Relaxed structures from a DFT study of interstitial Cr in Ta3N5 (Cmcm)

They can include metastable forms and reference structures, such as a clean host or a free molecule. Learned potentials proposed many of the starting structures, and made any amorphous part.

A periodic cell (CrN50Ta30, charge +1, net moment 5 μB), relaxed in DD-RSH-CAM:
81
Lattice="0 -10.2616 0 0 0 10.2984 -9.6807 -5.1308 0" pbc="T T T"
Ta -7.743 -11.642 0.599
Ta -3.85 -11.622 0.595
Ta -5.802 -6.529 0.582
Ta -1.952 -6.499 0.61
Ta 0 -1.385 0.582
N -5.795 -12.238 0.771
N -7.752 -7.098 0.768
N -3.883 -7.101 0.763
N -0.007 -7.112 0.767
N -1.931 -1.963 0.761
N -7.749 -9.783 1.197
N -3.874 -9.775 1.208
N -1.942 -4.646 1.205
N -9.453 -14.916 1.252
N -6.04 -4.657 1.251
Ta -5.779 -13.285 2.567
N -7.74 -12.638 2.57
Ta -7.758 -8.308 2.564
Ta -3.905 -8.251 2.569
Ta -0.042 -8.153 2.563
N -9.675 -7.579 2.567
N -5.828 -7.576 2.563
N -1.959 -7.568 2.568
Cr -7.745 -5.081 2.57
Ta -1.925 -3.124 2.566
N -3.851 -2.444 2.567
N -9.445 -14.917 3.883
N -7.744 -9.782 3.942
N -3.876 -9.774 3.932
N -6.044 -4.656 3.885
N -1.94 -4.646 3.932
N -5.795 -12.24 4.367
N -7.751 -7.099 4.365
N -3.883 -7.097 4.373
N -0.008 -7.109 4.363
N -1.93 -1.963 4.372
Ta -7.744 -11.64 4.537
Ta -3.85 -11.622 4.536
Ta -1.954 -6.498 4.535
Ta -9.678 -6.521 4.554
Ta -5.803 -6.522 4.555
Ta -9.67 -14 5.769
Ta -7.747 -8.887 5.77
Ta -3.862 -8.886 5.769
Ta -1.952 -3.764 5.765
Ta -5.824 -3.743 5.775
N -7.739 -13.378 5.902
N -5.814 -8.257 5.905
N -1.929 -8.285 5.89
N -3.874 -3.153 5.89
N 0 -3.13 5.906
N -7.741 -10.731 6.37
N -3.876 -10.74 6.364
N -5.749 -5.595 6.352
N -1.929 -5.615 6.365
N -0.05 -0.463 6.351
N -9.67 -12.991 7.713
N -5.808 -12.984 7.717
Ta -7.733 -12.269 7.718
Ta -3.866 -12.271 7.719
N -7.748 -7.798 7.718
N -3.872 -7.833 7.715
Ta -1.924 -7.151 7.718
Ta -5.786 -7.132 7.721
N -1.937 -2.7 7.718
Ta -0.005 -1.997 7.715
N -7.744 -10.732 9.064
N -3.87 -10.739 9.068
N -5.753 -5.596 9.079
N -1.933 -5.617 9.069
N -0.049 -0.463 9.079
N -7.737 -13.379 9.533
N -5.815 -8.258 9.525
N -1.93 -8.282 9.541
N -3.876 -3.155 9.544
N 0 -3.133 9.528
Ta -9.672 -13.998 9.647
Ta -7.751 -8.887 9.658
Ta -3.862 -8.878 9.674
Ta -1.951 -3.765 9.662
Ta -5.827 -3.744 9.663

A periodic cell (CrN50Ta30, charge +2, net moment 4 μB), relaxed in HSE06:
81
Lattice="0 -10.2616 0 0 0 10.2984 -9.6807 -5.1308 0" pbc="T T T"
Ta -7.731 -11.65 0.622
Ta -3.879 -11.648 0.624
Ta -5.806 -6.505 0.627
Ta -1.928 -6.5 0.613
Ta -0.003 -1.369 0.612
N -9.674 -12.238 0.746
N -1.943 -1.979 0.743
N -5.808 -12.268 0.765
N -7.745 -7.131 0.757
N -3.873 -7.132 0.756
N -9.673 -14.911 1.215
N -7.806 -9.796 1.2
N -3.808 -9.796 1.199
N -5.804 -4.661 1.221
N -1.945 -4.65 1.215
N -7.741 -12.666 2.569
Ta -7.768 -8.268 2.567
Ta -3.868 -8.268 2.567
Ta -0.016 -8.25 2.568
N -5.811 -7.603 2.567
N -1.932 -7.568 2.569
Ta -5.819 -3.127 2.567
Ta -1.938 -3.121 2.567
N -3.879 -2.398 2.569
N -0.01 -2.436 2.569
N -9.675 -14.912 3.922
N -7.806 -9.798 3.935
N -3.811 -9.796 3.936
N -5.808 -4.664 3.914
N -1.948 -4.65 3.921
N -5.811 -12.27 4.369
N -9.676 -12.237 4.388
N -7.748 -7.132 4.378
N -3.875 -7.133 4.379
N -1.947 -1.978 4.392
Ta -7.731 -11.651 4.514
Ta -3.883 -11.648 4.509
Ta -5.809 -6.508 4.506
Ta -1.93 -6.5 4.522
Ta -0.006 -1.37 4.524
Ta -7.745 -8.867 5.73
Ta -3.872 -8.868 5.735
Ta -0.017 -8.897 5.749
Ta -5.809 -3.764 5.744
Ta -1.918 -3.767 5.752
N -7.747 -13.408 5.907
N -9.672 -8.295 5.914
N -5.806 -8.283 5.914
N -1.939 -8.299 5.915
N -3.862 -3.145 5.912
N -5.808 -5.612 6.341
N -7.488 -10.736 6.401
N -4.131 -10.737 6.402
N -1.927 -5.618 6.352
N -0.005 -0.484 6.353
N -5.807 -13.036 7.715
Ta -7.76 -12.368 7.716
Cr -5.801 -10.327 7.718
N -7.733 -7.813 7.716
N -3.88 -7.812 7.716
N -0.012 -7.818 7.716
Ta -9.654 -7.138 7.716
Ta -5.8 -7.088 7.714
Ta -1.941 -7.14 7.717
N -1.918 -2.699 7.715
Ta -3.841 -2.11 7.716
N -7.488 -10.736 9.033
N -4.133 -10.736 9.033
N -5.811 -5.612 9.087
N -1.929 -5.618 9.081
N -0.007 -0.486 9.08
N -7.749 -13.406 9.527
N -9.676 -8.295 9.521
N -5.81 -8.28 9.52
N -1.941 -8.299 9.521
N -3.866 -3.145 9.522
Ta -7.748 -8.866 9.702
Ta -3.875 -8.865 9.699
Ta -0.018 -8.898 9.684
Ta -5.811 -3.765 9.687
Ta -1.922 -3.768 9.681

A periodic cell (CrN50Ta30, charge +1, atomic moments summing to 2.6 μB), relaxed in r2SCAN with forces of up to 0.20 eV/Å left:
81
Lattice="0 -10.2616 0 0 0 10.2984 -9.6807 -5.1308 0" pbc="T T T"
Ta -7.777 -11.637 0.583
Ta -3.836 -11.642 0.576
Ta -5.808 -6.502 0.623
Ta -1.929 -6.475 0.619
Ta -0.007 -1.344 0.619
N -0.02 -7.113 0.745
N -1.915 -1.989 0.748
N -7.756 -7.074 0.778
N -3.868 -7.07 0.772
N -5.804 -11.941 0.875
N -7.841 -9.765 1.231
N -3.783 -9.771 1.226
N -0.016 -9.763 1.219
N -5.806 -4.591 1.168
N -1.925 -4.634 1.222
Cr -5.813 -9.925 1.58
N -5.812 -7.886 2.435
N -7.752 -12.704 2.57
Ta -7.804 -8.203 2.583
Ta -3.822 -8.213 2.573
Ta -0.003 -8.235 2.564
N -1.897 -7.494 2.58
Ta -5.816 -3.113 2.603
Ta -1.946 -3.109 2.571
N -3.87 -2.439 2.576
N -0.05 -2.374 2.592
N -7.74 -9.777 3.919
N -3.857 -9.778 3.916
N -0.007 -9.762 3.926
N -5.808 -4.66 3.909
N -1.921 -4.635 3.933
N -5.811 -12.253 4.395
N -7.731 -7.077 4.358
N -3.891 -7.081 4.353
N -0.001 -7.09 4.398
N -1.94 -1.958 4.404
Ta -7.761 -11.631 4.52
Ta -3.855 -11.633 4.518
Ta -1.931 -6.485 4.521
Ta -0.008 -1.349 4.521
Ta -5.808 -6.478 4.609
Ta -7.749 -8.897 5.748
Ta -3.866 -8.9 5.741
Ta -0.009 -8.884 5.762
Ta -5.812 -3.725 5.759
Ta -1.929 -3.747 5.766
N -7.748 -13.413 5.909
N -9.669 -8.275 5.905
N -5.805 -8.289 5.917
N -1.943 -8.277 5.908
N -3.87 -3.153 5.905
N -7.748 -10.737 6.363
N -3.881 -10.738 6.363
N -5.808 -5.613 6.371
N -1.941 -5.598 6.372
N -0.009 -0.469 6.376
N -5.806 -12.963 7.699
N -9.675 -12.939 7.725
Ta -7.737 -12.259 7.71
Ta -3.858 -12.262 7.704
N -7.743 -7.829 7.73
N -3.869 -7.83 7.732
Ta -5.8 -7.173 7.721
Ta -9.678 -7.126 7.714
Ta -1.918 -7.126 7.711
N -1.935 -2.675 7.722
N -3.85 -10.724 9.047
N -7.759 -10.722 9.05
N -9.663 -5.599 9.072
N -5.813 -5.621 9.057
N -1.942 -5.603 9.067
N -7.722 -13.392 9.55
N -1.929 -8.286 9.529
N -0.009 -3.154 9.526
N -3.89 -3.134 9.545
Ta -7.788 -8.87 9.637
Ta -3.84 -8.871 9.627
N -5.81 -8.269 9.566
Ta -5.813 -3.798 9.614
Ta -9.679 -14.006 9.669
Ta -1.946 -3.752 9.675

A periodic cell (CrN50Ta30, charge +2, net moment 4 μB), relaxed in DD-RSH-CAM:
81
Lattice="0 -10.2616 0 0 0 10.2984 -9.6807 -5.1308 0" pbc="T T T"
Ta -7.731 -11.65 0.622
Ta -3.878 -11.648 0.624
Ta -5.805 -6.505 0.627
Ta -1.927 -6.5 0.615
Ta -0.003 -1.37 0.614
N -9.675 -12.24 0.748
N -1.942 -1.981 0.744
N -5.808 -12.269 0.764
N -7.744 -7.132 0.758
N -3.873 -7.132 0.757
N -9.674 -14.913 1.215
N -7.807 -9.797 1.201
N -3.808 -9.797 1.2
N -5.805 -4.662 1.219
N -1.944 -4.651 1.215
N -7.741 -12.669 2.569
Ta -7.769 -8.271 2.567
Ta -3.869 -8.27 2.567
Ta -0.017 -8.253 2.568
N -5.811 -7.604 2.567
N -1.932 -7.57 2.569
Ta -5.819 -3.13 2.567
Ta -1.939 -3.123 2.567
N -3.879 -2.4 2.569
N -0.01 -2.439 2.569
N -9.675 -14.913 3.922
N -7.806 -9.799 3.934
N -3.809 -9.797 3.935
N -5.807 -4.665 3.916
N -1.947 -4.652 3.921
N -5.811 -12.271 4.369
N -9.676 -12.239 4.386
N -7.748 -7.133 4.376
N -3.875 -7.134 4.378
N -1.947 -1.98 4.39
Ta -7.732 -11.652 4.514
Ta -3.882 -11.648 4.509
Ta -5.808 -6.509 4.506
Ta -1.93 -6.5 4.521
Ta -0.006 -1.371 4.522
Ta -7.747 -8.868 5.729
Ta -3.87 -8.868 5.734
Ta -0.017 -8.897 5.749
Ta -5.809 -3.762 5.747
Ta -1.918 -3.767 5.753
N -7.748 -13.408 5.91
N -9.672 -8.294 5.915
N -5.806 -8.286 5.917
N -1.938 -8.298 5.915
N -3.861 -3.145 5.915
N -5.808 -5.611 6.341
N -7.499 -10.734 6.399
N -4.12 -10.735 6.4
N -1.928 -5.617 6.352
N -0.005 -0.484 6.352
N -5.807 -13.023 7.715
Ta -7.765 -12.365 7.716
Cr -5.801 -10.321 7.718
N -7.732 -7.813 7.716
N -3.88 -7.812 7.716
N -0.014 -7.817 7.716
Ta -9.651 -7.136 7.716
Ta -5.799 -7.086 7.714
Ta -1.942 -7.138 7.718
N -1.916 -2.697 7.715
Ta -3.835 -2.106 7.716
N -7.499 -10.735 9.036
N -4.122 -10.735 9.036
N -5.811 -5.611 9.087
N -1.929 -5.618 9.081
N -0.006 -0.485 9.081
N -7.75 -13.406 9.524
N -9.676 -8.294 9.52
N -5.81 -8.283 9.517
N -1.94 -8.298 9.52
N -3.865 -3.144 9.52
Ta -7.75 -8.866 9.703
Ta -3.873 -8.865 9.7
Ta -0.018 -8.899 9.684
Ta -5.811 -3.763 9.684
Ta -1.922 -3.768 9.68
